DFT results

| Formula | Space group | Case | Method | Remark | Result | observed |
|---|---|---|---|---|---|---|
| NiY2Si3 | P6/mmm, hexagonal | neutral boron interstitial defect (B_i), 24-site supercell | r2SCAN-L | - | density of states within about 0.4 eV of the Fermi energy 0.353 states/eV per atom | - |
| Fe5O8 | C2/m, monoclinic | (100) slab, film thickness 4.8 Å | DFT (r2SCAN) | - | E_vac − E_F 5.1 eV | - |
| MoVAs4 | Cm, monoclinic | - | PET-OMat-S (machine-learned potential) | - | G_Hill 82.30 GPa; Young's modulus E in the Hill approximation 200.3 GPa; polycrystalline Poisson's ratio ν (Hill average) 0.217; longitudinal wave velocity of the polycrystalline aggregate 5.550 km/s; transverse acoustic velocity v_T in polycrystalline form 3.336 km/s; Debye temperature from elastic constants 429.7 K | - |
| InNbZr2 | P4/mmm, tetragonal | (110) slab, film thickness 9.9 Å | r2SCAN+D3(BJ) | - | density of states within about 0.2 eV of the Fermi energy 1.229 states/eV per atom | - |
| Ti5P3 | P63/mcm, hexagonal | neutral missing titanium atom (v_Ti) (8-fold site), 32-site supercell | HSEsol | - | density of states within about 0.4 eV of the Fermi energy 0.615 states/eV per atom | - |
| Ti3Zr2Si4 | P21/c, monoclinic | (010) slab, film thickness 13.5 Å | DFT (PBEsol) | - | E_vac − E_F 3.3 eV | - |
| Zn8SSe7 | P1, triclinic | iron replacing zinc (Fe_Zn) (site 3 of 6), substitution level 1/24 | DFT (PBEsol) | - | net spin magnetic moment per cell 4 μB; largest atomic spin magnetic moment 3.183 μB | - |
| Zr2Pt2GeSi | R3m | - | hybrid DFT (HSE06) | - | cell parameter a 4.327 angstrom; c-axis length 21.20 angstrom; density ρ 9.759 g/cc; average nearest-neighbor distance 2.631 angstrom; mean Ge–neighbor distance (4 nearest neighbors) 2.666 angstrom | - |
| CuCo4Se8 | F-43m, cubic | (001) slab, film thickness 14.6 Å | vdW-DF3-opt2 | - | E_vac − E_F 5.5 eV | - |
| ZnSe | P42/mnm, tetragonal | (110) slab, film thickness 12.1 Å | hybrid DFT (HSE06) | doubtful: the cell's symmetry or starting geometry may have kept it from a lower structure | VBM depth below vacuum 5.1 eV | ZnSe (F-43m): ionisation energy = 6.82 eV ((110) face) |
| Ca6Ba | R-3, rhombohedral | (10-10) slab, film thickness 9.5 Å | DFT (PBEsol) | - | E_vac − E_F 2.7 eV | - |
| AgLaOSe | P4/nmm, tetragonal | neutral interstitial lanthanum (La_i), 32-site supercell | DD-r2SCANH | - | computed largest spacing between adjacent energy levels near the Fermi level 2.175 eV; computed HOMO-LUMO energy gap ΔE_HL 0.000 eV; net spin magnetic moment per cell 3 μB; largest atomic spin magnetic moment 0.300 μB | - |
| Al4InPAs4 | Cm, monoclinic | (010) slab, film thickness 8.1 Å | hybrid DFT (HSE06) | - | electron affinity 4.0 eV | - |
| IrSn4 | P4/nbm | (100) surface, 6.3 Å film | TASK | - | E_vac − E_F 3.9 eV | - |
| Bi2Ge3O9 | P63/m, hexagonal | iridium replacing germanium (Ir_Ge), substitution level 1/6 | DFT (LDA) | doubtful | computed largest spacing between adjacent energy levels near the Fermi level 0.912 eV | - |
| Co6Nb6Ta | R-3m, rhombohedral | (10-11) slab, film thickness 12.6 Å | hybrid DFT (HSE06) | - | E_vac − E_F 4.2 eV | - |